## InHfRu2 (Fm-3m)
r2SCAN results
reflectance at 450 nm: 41 %
reflectance at 550 nm: 52 %
reflectance at 633 nm: 53 %
reflectance at 650 nm: 53 %

## YNiRuSi2 (I-4m2)
r2SCAN results
Vzz at the Ru nucleus: -3.84 ×10²¹ V/m²
Ru quadrupolar asymmetry parameter ηQ: 0.00
abs(CQ) for Ru: 42.7 MHz
maximum ruthenium nuclear quadrupole resonance (NQR) frequency: 12.8 MHz
Vzz at the Si nucleus: -2.12 ×10²¹ V/m²
Si quadrupolar asymmetry parameter ηQ: 0.28

## ZnMg5Sc6 (Cmmm)
r2SCAN results
mean Bader basin volume V_Bader of Sc: 17.0 Å^3
mean Bader basin volume V_Bader of Mg: 24.4 Å^3
mean Bader basin volume V_Bader of Zn: 35.7 Å^3

## Ru7Ta (P-6m2)
r2SCAN results
shear modulus μ: 162 GPa
elastic modulus (E): 415 GPa
Poisson ratio: 0.28
ρ: 13.2 g/cm3
K: 313 GPa
universal anisotropy index A^U: 0.05

## Tc3Ca2O8 (C2/m)
r2SCAN results
electron mass 3° off the c-axis: 5.5 m_0
effective mass of electrons along the crystallographic b axis: 18 m_0

## Al2Pt9Nb (P4/mmm)
r2SCAN results
closest Pt–Al contact distance: 2.70 Å
first-neighbor distance r(Pt–Pt): 2.76 Å
closest Nb–Pt contact distance: 2.77 Å

## Ru2KRbS4 (C2)
r²SCAN+rVV10 results
formation energy from the elements: -0.77 eV/atom

## Ti2Cu2In (P4/mbm)
r2SCAN results
formation energy from the elements: -0.19 eV/atom

## La3AgSiTe7 (P63)
r²SCAN+SOC results
VB spin splitting: 98 meV
linear-in-k valence-band spin-splitting parameter: 0.26 eV Å
spin-splitting energy ΔE (CB): 1 meV

## Pt5Zn4Al (P4/mmm)
r2SCAN results
reflectance at 450 nm: 46 %
reflectance at 550 nm: 54 %
reflectance at 633 nm: 59 %
reflectance at 650 nm: 60 %

## Al15Rh7Ti8 (Imm2)
r2SCAN results
Ti 3d projected DOS at the Fermi level (states/eV per Ti atom): 1.13
Rh 4d projected DOS at the Fermi level (states/eV per Rh atom): 0.33
Al 3p projected DOS at the Fermi level (states/eV per Al atom): 0.22

## Bi2TlNa2Rb3 (P3m1)
r²SCAN+rVV10 results
calculated direct gap Eg,dir with spin-orbit coupling included: 0.44 eV

## YSmCs2S4 (P2/m)
r²SCAN+rVV10 results
hole effective mass along the b axis: 0.71 m_0
hole effective mass along a: 0.72 m_0
effective hole mass along the ab-plane normal: 4.3 m_0

## Sc4NiCu2Ag (R-3m)
r2SCAN results
number of electrons in occupied 3d states per Sc atom: 1.9
normalized first moment of the occupied Sc 3d projected density of states about EF: -1.88 eV
number of electrons in occupied 3d states per Ni atom: 8.9
normalized first moment of the occupied Ni 3d projected density of states about EF: -2.05 eV
number of electrons in occupied 3d states per Cu atom: 9.7
normalized first moment of the occupied Cu 3d projected density of states about EF: -3.31 eV

## La2CoPtGe4 (Amm2)
r2SCAN results
V/N: 20.3 Å³ per atom

## VP (I41md)
r2SCAN results
V/N: 13.2 Å³ per atom
experiment: VP (P63/mmc): volume 13.62 Å³/atom (diffraction)

## PtSiS (Pbca)
r²SCAN+SOC results
VB spin splitting: 0.00 meV
linear-in-k valence-band spin-splitting parameter: 0.00 eV Å
spin-splitting energy ΔE (CB): 0.00 meV
CB spin-splitting coefficient α: 0.00 eV Å

## In2ZnCl8 (C2/m)
r²SCAN+rVV10 results
m*_DOS,h: 5.7 m_0
effective valence band density of states (300 K): 3.4e+20 per cm³
energy spacing of the two uppermost valence bands: 0.05 eV

## La2Mg6Si3 (P-62m)
r2SCAN results
plasma frequency: 1.35 eV
rms electron group velocity at EF: 3.42 ×10⁵ m/s
ρ0λ product: 99.9 ×10⁻¹⁶ Ω m²
minimum plasma frequency: 1.27 eV
plasma frequency along the direction where it is highest: 1.51 eV
figure of merit ρλ along the optimal transport axis: 84.1 ×10⁻¹⁶ Ω m²

## CsTmP4O12·6H2O (C2/c)
r2SCAN results
conduction-band effective mass: 0.54 m_0

## KNiC2O6 (R-3)
r²SCAN+U results
L* value: 26
a*: 5
CIELAB b*: -7
CIE 1976 a,b chroma: 9

## C7H16AgB11N4 (P-1)
r²SCAN+rVV10 results
mean Bader basin volume V_Bader of Ag: 22.4 Å^3
mean Bader basin volume V_Bader of B: 6.2 Å^3
mean Bader basin volume V_Bader of C: 9.6 Å^3
mean Bader basin volume V_Bader of N: 20.4 Å^3
mean Bader basin volume V_Bader of H: 9.0 Å^3

## Ir2NiMg (C2/m)
r2SCAN results
mean Bader effective charge QB of Mg: 1.60 e
mean Bader effective charge QB of Ni: -0.03 e
mean Bader effective charge QB of Ir: -0.79 e

## TlFr4Cl5 (I4)
r²SCAN+rVV10 results
energy above the ground-state hull: 53 meV/atom
ρ: 5.10 g/cm3
formation energy E_f calculated with spin–orbit coupling (SOC): -1.987 eV/atom